Formula & Symmetry & Case & Functional & Atomic volume [Å³/atom] & experiment \\
\hline
Ag2Mg2O3 & I41/amd & - & r2SCAN+rVV10 & 14 & - \\
Ta₃₇Ni₂₆Ga₁₅ & C2/m, no. 12 & spin polarization neglected & r²SCAN & 14 & - \\
Li6Ni2MnSc2VMo4O16 & P222 & - & r2SCAN+U & 10 & - \\
LuYMn₄ & F-43m, no. 216 & - & r²SCAN & 20 & - \\
Al₂NbVTe₆ & P-1, no. 2 & - & r2SCAN+rVV10 & 29 & - \\
TiGe & Pnma & - & r²SCAN & 16 & - \\
SrZnSn5 & R3m & - & r²SCAN & 32 & - \\
Na₅SnP₃ & P2₁/c, no. 14 & - & HSE06 & 23 & volume = 23.00 Å³/atom (diffraction) \\
NbVO₄F₂ & P1, no. 1 & - & r2SCAN+rVV10 & 13 & - \\
Mg₃MoN₄ & C2/m, no. 12 & - & r²SCAN & 10 & - \\
Pt2Ga2Te5 & P63/mmc & - & r2SCAN+rVV10 & 27 & - \\
Y₂Cr₂S₅ & Pna2₁, no. 33 & - & r2SCAN+rVV10 & 20 & - \\
VSb₂O₄ & P4₂/mbc, no. 135 & - & r²SCAN & 15 & - \\
Ir₂FeAl & P4/mmm, no. 123 & - & r²SCAN & 14 & - \\
Sb₂SiSe₅ & P-1, no. 2 & - & HSE06+D3 & 25 & - \\
Ag₄RuO₅ & P4/mbm, no. 127 & - & r²SCAN & 14 & - \\